First-principles data

Compound; Symmetry; System; experimental value; Theory; Remark; Result
trigonal CaCd₂P₂; P3̄m1; uniaxial ε_[112̄0] = +1.6%, ε⊥ = 0; unstrained CaCd2P2 (P-3m1): band gap 1.58 eV (powder, photoluminescence); HSE06@PBE; -; calculated band gap 1.59 eV
tetragonal VN (vanadium nitride); P4/nmm; under 4 GPa pressure; VN (Fm-3m) at ambient pressure: volume 8.77 Å³/atom (diffraction); GFN1-xTB (tight binding); doubtful; volume 8.1 Å³/atom
trigonal ordered Cd₀.₅Hg₀.₅S₀.₇₅Se₀.₂₅; P3m1; -; -; GGA-PBE; -; bulk modulus 49 GPa
hexagonal Ga₂CO; P6̄m2; -; -; GGA-PBE; -; energy of formation -0.34 eV/atom
cubic Hf (hafnium); Im3̄m; -; -; r²SCAN; doubtful: the cell is unstable against strain in DFT; "elastic constant C11 75.61 GPa; elastic constant C12 119.3 GPa; elastic constant C44 61.74 GPa"
rhombohedral ordered TiPtGe₀.₅Si₀.₅; R3m; biaxially strained by +1.6% in the (0001) plane; -; MACE-MPA-0 (machine-learned potential); -; "energy relative to the unstrained cell 7.217 meV/atom; mean in-plane stress, positive in tension 4.074 GPa"
Mn2PtO3; P-3m1; on the lattice of Mn2NiO3; -; GGA-PBEsol; -; net moment 1.25 μB/atom
cubic LaLi₂In; Fm3̄m; -; -; PET-OMat-S (machine-learned potential); -; volume 22.6 Å³/atom
trigonal ordered Cd₀.₂₅Zn₀.₇₅O; P3m1; +1.5% uniaxial strain parallel to [0001]; -; PET-OMAD-S+D3(BJ) (machine-learned potential); -; volume 12.6 Å³/atom
tetragonal CdSn₃O₄; P4mm; lattice parameters set to MgSn₃O₄ values; -; LAK; doubtful: the gap is so narrow that the bands may be inverted; hole mass (harmonic mean over directions) 0.687 m_e
Ge2TeSe; R3m; -1% biaxial strain in the (0001) plane; -; GGA-PBEsol; -; "hole mass (harmonic mean over directions) 1.264 m_e; energy relative to the unstrained cell 1.764 meV/atom; mean in-plane stress, positive in tension -1.108 GPa"
orthorhombic K₂Pd₃Se₄; Fddd; -; a = 6.317, b = 10.954, c = 26.196 Å (powder X-ray diffraction, on the paper's own axes); GGA-PBEsol; -; "density 5.329 g/cm³; mean distance to the nearest neighbour 2.668 Å; lattice constant a 6.301 Å; lattice constant b 10.93 Å; lattice constant c 25.83 Å; mean distance from the K site to its 17 nearest neighbours 3.696 Å"